DFT results

Within DFT-PBE, CuAu-I ordered In0.5Ga0.5As in P-4m2 is found to have a volume per atom of 26.7 Å3/atom.

Cd3Mn2Te5 in R-3m was studied in DFT-PBEsol (remark: not the ground state), where its volume per atom equals 25.2 Å3/atom.

ordered Ta0.5Nb0.5Co3 in P4/mmm (+2% uniaxial strain along [100]) was studied in MACE-MPA-0 (machine-learned potential), where its volume per atom equals 12.3 Å3/atom.

Within DFT (LDA), TiMoN in P3m1 is found to have a volume per atom of 11.8 Å3/atom.

SnO2 (stannic oxide) in Pccn was studied in CHGNet 0.3.0 (machine-learned potential), where its volume per atom equals 18.6 Å3/atom. Measurements on SnO2 (P42/mnm) find a volume of 11.92 Å³/atom (diffraction).

Within DFT-PBE, Mg3GaAlO6 in R3m (+0.5% uniaxial strain along [0001]) is found to have a volume per atom of 11.2 Å3/atom.

Ta2S5 in P2/m (at 3 GPa) was studied in DFT-r2SCAN, where its volume per atom equals 23.6 Å3/atom.

Within MACE-MPA-0 (machine-learned potential), Y2Sc3N5 in C2/m (-0.8% uniaxial strain along [100]) is found to have a volume per atom of 12.8 Å3/atom.

Ba2YCu5S6 in C2/m (+1.5% biaxial strain in the (100) plane) was studied in DFT-PBE, where its volume per atom equals 20.9 Å3/atom.

KScZr2O6 in Pmm2 was studied in MACE-MPA-0 (machine-learned potential), where its volume per atom equals 14.9 Å3/atom.

Within DFT-PBEsol, NiCoS2 in P-3m1 is found to have a volume per atom of 12.4 Å3/atom.

Within DFT-PBEsol, La2TiFeO6 in R-3 is found to have a volume per atom of 12.0 Å3/atom.

ordered BaZr0.5Ti0.5O3 in Fm-3m (+0.5% uniaxial strain along [001]) was studied in PET-MAD-S 1.6 (machine-learned potential), where its volume per atom equals 13.8 Å3/atom.

W15Co in Pm-3m was studied in EAM (force field), where its volume per atom equals 15.7 Å3/atom.

Within PET-MAD-S 1.6+D3(BJ) (machine-learned potential), Ga3PAs2 in P3m1 (P3m1 order with 17% unlike pairs) is found to have a volume per atom of 21.6 Å3/atom.

Within DFT-PBEsol, TiGe2TaO6 in Fm-3m is found to have a volume per atom of 12.0 Å3/atom.